At the HSE level, trigonal V2SSeTe2 (space group P3m1) (remark: doubtful: it includes the strain energy of another functional's geometry) shows an energy of formation of -0.79 eV/atom.

At the GGA-PBEsol level, triclinic V10NiPt (space group P-1) shows an energy of formation of -0.19 eV/atom.

According to MACE-MPA-0 (machine-learned potential), monoclinic BaSr2Cu3O6 (space group C2/m) has an energy of formation of -1.79 eV/atom.

At the SevenNet-0 (machine-learned potential) level, monoclinic Sr5Te3SSe (space group Cm) shows an energy of formation of -1.88 eV/atom.

At the r2SCAN+rVV10+SOC level, Ga4SeS3 (space group Cm) shows an energy of formation of -0.78 eV/atom.

At the PET-MAD-S 1.6+D3(BJ) (machine-learned potential) level, rhombohedral Cd4MgSTe4 (space group R3m) shows an energy of formation of -0.68 eV/atom.

At the WC level, monoclinic Li5InO4 (space group C2/m) shows an energy of formation of -1.78 eV/atom.

According to r2SCAN+rVV10, Ta2MoNi (space group P4/mmm) has an energy of formation of -0.15 eV/atom.

According to LDA, hexagonal Ag6InSb (space group P-6m2) (remark: doubtful: it includes the strain energy of another functional's geometry) has an energy of formation of 0.02 eV/atom.

According to GGA-PBEsol, orthorhombic Sr2Pd2Ag (space group Immm) has an energy of formation of -0.51 eV/atom.

At the r²SCAN level, trigonal TaVN (space group P31m) shows an energy of formation of -1.02 eV/atom.

According to AM05, cubic Ba2ZrTiO6 (space group Fm-3m) (remark: doubtful: it includes the strain energy of another functional's geometry) has an energy of formation of -3.34 eV/atom.

At the rMS-RPBEl level, rhombohedral LiBrF6 (space group R-3m) shows an energy of formation of -1.23 eV/atom.

According to AM05, orthorhombic HgSnAsSb (space group I2_12_12_1) (remark: doubtful: it includes the strain energy of another functional's geometry) has an energy of formation of 0.02 eV/atom.

In experiments on LaCoO3 (R-3c), the formation enthalpy is -1232 kJ/mol (powder, 298.15 K, acid solution calorimetry). According to MS-PBEl, LaCoO3 (space group R-3c) (remark: doubtful: it includes the strain energy of another functional's geometry) has an energy of formation of -2.35 eV/atom.

According to r2SCAN+rVV10, monoclinic Hf2S3Se (space group Pm) has an energy of formation of -1.80 eV/atom.